Calculated properties

| Compound | Space group | Method | Formation energy from the elements [eV/atom] | measured |
|---|---|---|---|---|
| FeCr2O4 | Fd-3m | LAK | -2.25 | formation enthalpy -338.09 kcal/mol (298 K) |
| Cs3Bi2I6Cl3 | P-3m1 | r2SCAN+D3 | -1.32 | - |
| LiF | Fm-3m | vdW-DF3-opt2 | -3.10 | formation enthalpy -616.9 kJ/mol (298 K, NIST-JANAF thermochemical tables) |
| filled skutterudite LaFe$_{4}$Sb$_{12}$ | - | HSE06, corrected for spin-orbit coupling | -0.08 | - |
| C54 TiSi$_{2}$ | Fddd, no. 70 | r2SCAN+D3 | -0.58 | formation enthalpy -170.9 kJ/mol (powder, high-temperature calorimetry) |
| orthorhombic NaSc(SeO₃)₂ | Pnma | BEEF-vdW | -1.73 | - |
| TlCr5Se8 | C2/m | OFR2 | -0.67 | - |
| orthorhombic Ba$_{2}$SiO$_{4}$ | Pnma, no. 62 | HSEsol | -3.19 | formation enthalpy -3.375 eV/atom |